DFT results

Li2Zn2AsP in P-4m2 by PBEsol (remark: doubtful) → static dielectric constant κ 16.6
orthorhombic FeNiB2 in Amm2, V_B⁰ defect (site 2 of 2), 24-atom cell, from the pure elements by PET-OMat-S (machine-learned potential) → formation energy E_f 0.78 eV
LiGaS2 in R3m, Hg substituting for Li, 1 in 7 by PBE (remark: doubtful) → substitution energy 2.38 eV
Nb2W2Al11Zn in Cm, far pair by r2SCAN → minimum Zn–Zn separation 4.752 Å
tetragonal Ga2SbP in P-4m2 by PET-OMat-S (machine-learned potential) → energy of mixing ΔE_mix (reference states: GaSb and GaP, both in space group F-43m) 69.26 meV per atom
monoclinic Na2GaAlO4 in Pc, Al_Ga⁰ defect, 32-atom cell, from the pure elements by PBEsol+D3 (remark: doubtful: it includes the strain energy of another functional's geometry) → formation energy E_f -2.74 eV
hexagonal Cd3Se2Te in P6_3mc by PBEsol (remark: doubtful: the gap is so narrow that the bands may be crossed or inverted) → calculated minimum direct band gap 0.060 eV
tetragonal K2TaNbO6 in P4/mmm, V_O⁰ defect (next to 2 Nb), 30-atom cell, from the pure elements by LDA → formation energy E_f 5.71 eV
GaAlB2N4 in P3m1, Zn substituting for Ga, 1 in 4 by PBEsol (remark: doubtful) → calculated max. energy gap near EF 3.398 eV
trigonal TiW3Al2C2 in P3m1, vanadium substitutional on W (site 2 of 3), 1 in 12 by PBEsol → substitution energy -1.34 eV
orthorhombic Ta3Ti(010) surface in Cmmm, 9.3 Å film by LDA → electron work function 4.37 eV
3R-MoSSe in R3m, 2D sheet, 2 layers by MS2 (remark: doubtful) → valence band maximum below the vacuum level 4.56 eV
monoclinic Ge5C3(010) surface in Cm, 6.7 Å film by PET-OMat-S (machine-learned potential) → surface energy γ 0.21 J m-2
tetragonal Pb2SnSe2Te(110) surface in I4/mmm, 12.2 Å film by MACE-MPA-0 (machine-learned potential) → surface energy γ 0.14 J m-2
monoclinic Sn3GeSSe7 in Pm, 2D sheet, 1 layer by PBE+D3(BJ) → ΔEf -0.23 eV atom⁻¹
β1-NiZn by PBE → mean atomic volume 12.0 Å³/atom; vs lab value: volume = 12.19 Å³/atom (diffraction)
HfSiO4 in Cmmm, (010) surface, 9.8 Å film by HSE06@PBE → valence band maximum below the vacuum level 8.09 eV
MgSn2ZnO4 in P4/mmm by PBEsol → average DOS within approximately ±0.4 eV of the Fermi level 0.173 states/eV per atom
orthorhombic TaNiB2(001) surface in Pnma, 4.1 Å film by r2SCAN → average nearest-neighbor distance 1.929 Å, film thickness t from the outermost nuclear positions 2.773 Å, shortest interatomic distance 1.698 Å
orthorhombic SnGe in Pmma by LDA → average DOS within approximately ±0.2 eV of the Fermi level 0.101 states/eV per atom
HfNiGeSi in P21/m by PET-OMat-S (machine-learned potential) → ΔEf -0.40 eV atom⁻¹
trigonal In2GaSb3 in P3m1 by PBEsol → elastic stiffness c44 20.42 GPa
monoclinic Sn3GeSe8 in P2/m by MACE-MPA-0+D3(BJ) (machine-learned potential) → minimum optical phonon frequency ω_min at the Γ point (imaginary modes negative) 28.21 1/cm
cubic LiAg3 in Pm-3m by PBEsol → average DOS within approximately ±0.4 eV of the Fermi level 0.290 states/eV per atom
orthorhombic TiPtSi2 in Pmn2_1, Ta_Ti defect, 25% Ta by PBE → average DOS within approximately ±0.4 eV of the Fermi level 0.438 states/eV per atom
Si2CN4 in Aea2 by non-SCC DFTB (tight binding) → mean atomic volume 11.8 Å³/atom
TiMoTe4 in Pmn21, sheet, 1 layer by rev-vdW-DF2 → calculated energy gap 0.00 eV
monoclinic TiGeSi(001) surface in P2/c, 9.1 Å film by PBE → average nearest-neighbor distance 2.547 Å, film thickness t from the outermost nuclear positions 8.289 Å, shortest interatomic distance 2.458 Å
tetragonal WGeSi(100) surface in I4mm, 9.8 Å film by PBEsol → surface energy γ 2.56 J m-2
hexagonal Cs2Mg2Br3I3 in P-6m2, Ag_Mg defect, 1 in 6 by PBE → calculated max. energy gap near EF 3.263 eV, calculated electronic gap between occupied and empty levels 0.000 eV
indium nitride (InN), (11-20)-oriented surface, 7.1 Å film by PBE+D4 → valence band maximum below the vacuum level 5.34 eV
CdZnO2 in R3m, (11-20) surface, 5.1 Å film by PBE → valence band maximum below the vacuum level 5.69 eV